Simulation summary

crystal	symmetry	system	functional	remark	V/N [Å³/atom]	measured
WSeO6	P6/mmm	-	PET-OMAD-S (machine-learned potential)	-	13.7	-
hcp Au	P63/mmc	-	r2SCAN	-	17.6	volume 17.77 Å³/atom (diffraction)
PHF2	P212121	at 3 GPa	r²SCAN+D3(BJ)	-	10.6	-
Na3AsTe4	I-42m	at 3 GPa	PET-OMAD-S (machine-learned potential)	-	25.8	-
W2Co2CS	Pmn21	-	SevenNet-0 (machine-learned potential)	-	11.7	-
In4GeO8	C2/m	-	revPBE+D3	-	13.7	-
CrNbN2	P3m1	-	PBE	-	11.8	-
Zn3InGaO6	R3m	at 5 GPa	PBE	-	11.8	-
ordered In0.5GaAl0.5O3	Cm	-1% uniaxial strain along [001]	PBE	-	11.4	-
GaAl5P3As3	P3m1	-2% biaxial strain in the (0001) plane	PET-OMat-S (machine-learned potential)	-	21.5	-
BeY2As2Te	P-6m2	-	PW91	-	29.6	-
zinc blende indium phosphide	-	-	LDA	-	24.8	volume 25.27 Å³/atom (diffraction)
HfSi5C3Ge3	Pm	-	PBEsol	-	15.2	-
Ge6SeTe5	Cm	-1% biaxial strain in the (001) plane	SCAN	-	25.9	-
InGaSe2	P4/mmm	+4.5% biaxial strain in the (001) plane	PBEsol	-	23.6	-
HfTi3N4	P4/mmm	-	PBEsol	-	10.0	-
ordered Ge0.25Si0.75	P-6m2	+1.5% biaxial strain in the (11-20) plane	PET-OMAD-S (machine-learned potential)	-	21.0	-
calcium manganite	Pnma	-	revPBE	not the ground state	10.8	-
orthorhombic barium bromide	Pnma	-	r2SCAN	-	34.6	volume 33.90 Å³/atom (diffraction)
Au2CuSn3	P63/mmc	-	PBEsol	-	21.0	-
SnSi4Ge5	I-4m2	-1% uniaxial strain along [001]	PBEsol	-	22.4	-
MnFeTe2	P-3m1	-0.5% uniaxial strain along [0001]	PBE	-	19.7	-
ordered Ga0.5Al0.5N	Cm	-1% biaxial strain in the (001) plane	SevenNet-l3i5+D3(BJ) (machine-learned potential)	-	10.8	-
ordered Ge0.5Sn2.5N4	Pm	-	SevenNet-0 (machine-learned potential)	-	16.6	-
rubidium tellurite	C2/m	-	PBEsol	-	23.1	volume 22.73 Å³/atom (diffraction)
ordered RbSr0.5Ca0.5Br3	P21/c	-	PBE	-	38.3	-
PdAu7	Fm-3m	-	PET-OMat-S (machine-learned potential)	-	17.6	-
Mn2PCl	P3m1	-	rVV10	-	21.0	-
AlB2-type zirconium diboride	-	+3.6% uniaxial strain along [11-20]	r2SCAN	-	10.5	unstrained ZrB2 (P6/mmm): volume 10.18 Å³/atom (diffraction)
SnGeSi2O8	P3	-	PBE	-	18.7	-
silica	Fd-3m	-	PBEsol	-	17.4	volume 15.04 Å³/atom (diffraction)
ordered SnS0.2Te0.8	I4/mmm	at 1.5 GPa	SevenNet-0 (machine-learned potential)	-	30.2	-